Calculations on mullite-type Bi2Ga4O9 with DFT (LDA) yield a lattice parameter along the a axis of 7.796 angstrom, a unit-cell parameter b of 8.248 angstrom and a unit cell dimension c of 5.857 angstrom. Measurements on it find a = 7.733, b = 8.173, c = 5.823 Å (293 K, diffraction, on the paper's own axes).
With DFT (r2SCAN), we obtain for gamma-copper monochloride a bulk elastic modulus of 58 GPa. In the lab, it shows a bulk modulus of 39.3 GPa (sphalerite).
Calculations on alpha-strontium with BEEF-vdW yield a longitudinal sound velocity of 2.61 km s⁻¹, a transverse sound velocity vt of 1.50 km s⁻¹ and a Debye characteristic temperature of 123 K. Experimentally, it has a longitudinal speed of sound of 2.7 km/s, a transverse speed of sound of 1520 m/s and a Debye temperature of 147 K (low temperature).
With DFT (PBEsol), we obtain for tetragonal intermetallic PdPb2 (No. 140) a longitudinal sound velocity of 2.96 km s⁻¹, a transverse sound velocity vt of 1.32 km s⁻¹ and a Debye characteristic temperature of 156 K. When PdPb2 (I4/mcm) is measured, the Debye temperature is 152 K (calorimetric, low-temperature specific heat).
With MACE-MPA-0 (a learned potential that was trained on PBE), at its own relaxed structure and not DFT's, we obtain for paraguanajuatite (dibismuth triselenide) a heat of formation of -0.41 eV/atom. As measured, it has a formation enthalpy of -33.45 kcal/mol (298 K, thermochemical measurement).
With DFT (PBE), we obtain for spinel cadmium iron oxide (No. 227) a mean atomic volume of 12.1 Å³/atom.
With vdW-DF2, we obtain for monoclinic B6 Ba2 H4 O13 (No. 4) a lattice parameter along the a axis of 6.984 angstrom, a unit-cell parameter b of 8.870 angstrom, a unit cell dimension c of 8.651 angstrom and a lattice angle β of 100.65 degrees.
Calculations on omega-tungsten diboride with revPBE yield a c33 of 664 GPa, a c44 of 220 GPa and a c66 of 218 GPa.
With optB86b-vdW, we obtain for cubic Y2O3 (Ia-3) a c33 of 215 GPa, a c44 of 75.4 GPa and a c66 of 75.4 GPa. When it is measured, the C44 is 74.6 GPa (single crystal, 295 K, Brillouin spectroscopy).
Calculations on yttrium iron garnet (Y3Fe5O12) with PBE+D3 yield a mean atomic volume of 11.8 Å³/atom. Experiment gives it a volume of 11.84 Å³/atom (diffraction).
Calculations on cubic Er2CdS4 (erbium cadmium sulfide) (No. 227) with vdW-DF-cx yield a lattice parameter along the a axis of 11.084 angstrom. When Er2CdS4 (Fd-3m) is measured, a = 11.135 Å (spinel).
Calculations on LiGaO2 (Pna21) with DFT (r2SCAN) yield a rigidity modulus μ of the isotropic aggregate of 50.2 GPa, a Poisson coefficient ν in the isotropic approximation of 0.282, a c11 of 184 GPa, a c12 of 78.1 GPa, a c13 of 57.5 GPa and a c33 of 165 GPa.
With RPBE, we obtain for O'3-sodium nickel dioxide (No. 12) (remark: in its own antiferromagnetic order) a magnetic moment of 0.00 μ_B/atom.
Calculations on zinc monoxide (ZnO) with RPBE yield a heat of formation of -1.31 eV/atom. As measured, it has a formation enthalpy of -83.7 kcal/mol, or -1.81 eV/atom (zincite, 298 K).
With DFT (PBE), we obtain for indium monoarsenide (InAs) a rigidity modulus μ of the isotropic aggregate of 25.3 GPa, a tensile modulus (isotropic) of 64.6 GPa, a Poisson coefficient ν in the isotropic approximation of 0.278, a c11 of 70.6 GPa, a c12 of 37.4 GPa and a c13 of 37.4 GPa. Experiment gives it a shear modulus of 29.5 GPa (isotropic average of measured elastic constants), a Young's modulus of 76 GPa (polycrystal), a Poisson's ratio of 0.28 (polycrystal), a C11 of 83.3 GPa (cubic, 298 K) and a C12 of 45.3 GPa (cubic, 298 K).
With optB86b-vdW, we obtain for La2MgTiO6 (P21/c) a mean atomic volume of 12.2 Å³/atom. As measured, it has a volume of 12.10 Å³/atom (diffraction).